CaCo2Si2 (space group I4/mmm, no. 139), ε_biax = +2.4% in the (001) plane by LDA => volume 14.6 Å³ per atom
CaF2 (space group P4_2/mnm, no. 136) by PBEsol => volume 15.7 Å³ per atom [experiment: CaF2 (Fm-3m): volume = 13.59 Å³/atom (diffraction)]
V2CGe (space group P63/mmc) by r2SCAN => volume 11.7 Å³ per atom
VGe (space group P213) by HSE06 => volume 14.0 Å³ per atom
Fe5NiGa2 (space group I4/mmm) by HSEsol (remark: doubtful: the cell isn't fully relaxed) => volume 12.2 Å³ per atom
wurtzite BeSe (space group P63mc) by GFN1-xTB (tight binding) => volume 17.0 Å³ per atom
La2ScSnN (space group P4/mmm, no. 123) by AM05 => volume 23.2 Å³ per atom
InGa2AlO6 (space group R-3, no. 148) by r2SCAN => volume 10.5 Å³ per atom
chalcopyrite CuBSe2, uniaxial strain ∥ [001]: -3% by r2SCAN => volume 16.8 Å³ per atom
In2SiGeO6 (space group P31m, no. 157) by MACE-MPA-0 (machine-learned potential) => volume 14.7 Å³ per atom
V2O (space group P-3m1) by r2SCAN => volume 10.4 Å³ per atom
RbHgF (space group P4/nmm, no. 129) by HSE06 (remark: doubtful: it relaxed to a cell whose proportions differ from the given one's by over 8%) => volume 30.0 Å³ per atom
Pb3Sn2Se2Te3 (space group R3m, no. 160) by PBEsol => volume 30.4 Å³ per atom
Ag2ZnSnS4 (space group I-42m) by B3PW91 => volume 23.3 Å³ per atom
CaSn4 (space group I4/mmm) by PET-MAD-S 1.6 (machine-learned potential) => volume 30.1 Å³ per atom
ZrN (space group P6_3/mmc, no. 194) by SCAN => volume 12.0 Å³ per atom [experiment: ZrN (Fm-3m): volume = 11.99 Å³/atom (diffraction)]
CdMg2Se3 (space group Immm, no. 71) by vdW-DF2 => volume 23.7 Å³ per atom
CdPo (space group F-43m, no. 216) by r2SCAN => volume 38.5 Å³ per atom [experiment: volume = 37.01 Å³/atom (diffraction)]
Ir2CuAl4 (space group R-3m, no. 166) by vdW-DF-C09 => volume 14.8 Å³ per atom
PbGe5SiC (space group Pmm2, no. 25) by HISS+SOC => volume 20.5 Å³ per atom
CuZnAs (space group P6_3mc, no. 186), ε_biax = +1.6% in the (11-20) plane by PET-MAD-S 1.6 (machine-learned potential) => volume 18.3 Å³ per atom
AlFeO3 (space group Amm2) by PBEsol (remark: not the ground state) => volume 10.1 Å³ per atom [experiment: AlFeO3 (Pna21): volume = 9.85 Å³/atom (298 K, diffraction)]
MgZn4Se2Te3 (space group R3m, no. 160) by PBEsol => volume 26.6 Å³ per atom
coesite (SiO2) (space group C2/c, no. 15) by r2SCAN => volume 11.5 Å³ per atom [experiment: volume = 11.45 Å³/atom (diffraction)]